compound & space group & method & computed band-gap energy [eV] & expt. \\
\hline
UO2(OH)2 & Pbca & HSE06 hybrid DFT & 4.73 & - \\
NaMnCrF6 & P321 & r2SCAN+U & 3.51 & - \\
zinc-blende AlAs & - & HSE06 hybrid DFT & 2.08 & band gap 2.16 eV (approximate) \\
ordered Ga$_{0.2}$Al$_{0.8}$Sb & Imm2 & HSE06 hybrid DFT & 1.60 & Ga0.2Al0.8Sb (alloy, F-43m): band gap 1.49 eV (300 K, cast ingot, p-type 8.6e17 to 2.8e18 cm-3, optical) \\
Ga4GeO7 & Pmn21 & HSE06 hybrid DFT & 4.13 & - \\
Zn5TeSe4 & I-4 & G0W0 with spin-orbit coupling & 2.48 & - \\
aeschynite-type YCrWO$_{6}$ & - & HSE06 hybrid DFT & 3.55 & - \\
B3 AlSb & - & HSE06 hybrid DFT & 1.78 & band gap 1.58 eV (indirect) \\
Na$_{3}$Ca$_{3}$AlAs$_{4}$ (sodium calcium aluminum arsenide) & P6$_{3}$mc & r2SCAN+rVV10 & 1.25 & - \\
Bi2ClF5 & P21/m & an optimally tuned hybrid with spin-orbit coupling & 5.52 & - \\
Na6(SO4)2ClF & Fm-3m & r2SCAN meta-GGA & 5.62 & - \\
Ga$_{2}$GeO$_{5}$ & Cmcm & HSE06 hybrid DFT & 4.55 & - \\
ScSbS$_{3}$ & Pnma & HSE06 hybrid DFT & 2.11 & - \\
TiIn & P4/mmm & r2SCAN meta-GGA & 0.00 & - \\
EuCu3Fe4O12 & Im-3 & r2SCAN meta-GGA & 0.00 & band gap 0.12 eV (A-site ordered quadruple perovskite, low-temperature antiferromagnetic insulator, ceramic, infrared reflectivity) \\
SiF4 & I-43m & HSE06 hybrid DFT & 10.31 & - \\
ordered Cd$_{0.8}$Zn$_{0.2}$Te & R3m & G0W0 with spin-orbit coupling & 1.52 & Cd0.8Zn0.2Te (alloy, F-43m): optical gap 1.57 eV (300 K, transmission cut-on energy, optical transmission) \\
CsMnCrF6 & Imma & r2SCAN+U & 2.44 & - \\
CsCu$_{5}$S$_{3}$ (cesium copper sulfide) & Pmma & r2SCAN meta-GGA & 0.57 & band gap 1.41 eV (UV-vis diffuse reflectance) \\
K2PtCl6-type Rb$_{2}$TeCl$_{6}$ & - & r2SCAN+rVV10 & 2.65 & optical gap 2.38 eV (300 K, diffuse reflectance) \\
K2HgSnTe4 & I-42m & HSE06 hybrid DFT & 1.18 & - \\
ZnC$_{5}$PO$_{3}$NH$_{6}$Cl$_{2}$ & P2$_{1}$/c & DD-r2SCANH with spin-orbit coupling & 6.33 & - \\
La$_{3}$PN$_{5}$ & P3m1 & HSE06 hybrid DFT & 1.90 & - \\
RbCuTe (rubidium copper telluride) & P4/nmm & HSE06 hybrid DFT & 1.55 & - \\
RbBa$_{4}$Sb$_{3}$O & I4/mcm & HSE06 hybrid DFT & 1.56 & - \\
CuAlSnSe$_{4}$ (copper aluminum tin selenide) & I$\bar{4}$ & HSE06 hybrid DFT & 1.63 & CuAlSnSe4 (tetragonal): band gap 1.9 eV \\
intermetallic Sc$_{3}$Ag$_{4}$Al$_{4}$ & Immm & r2SCAN meta-GGA & 0.00 & - \\
MnSiO$_{3}$ & C2/c & HSE06 hybrid DFT & 4.21 & - \\
Ba$_{4}$Bi$_{2}$O$_{9}$ (barium bismuth oxide) & P6$_{3}$/mmc & HSE06 hybrid DFT & 3.35 & - \\
intermetallic Sc$_{2}$NbNi$_{9}$ & P4/mmm & r2SCAN meta-GGA & 0.00 & - \\
LiCuO (lithium copper oxide) & I4/mmm & HSE06 hybrid DFT & 2.30 & - \\
RbCaPO$_{4}$ & P2$_{1}$/m & HSE06 hybrid DFT & 6.76 & - \\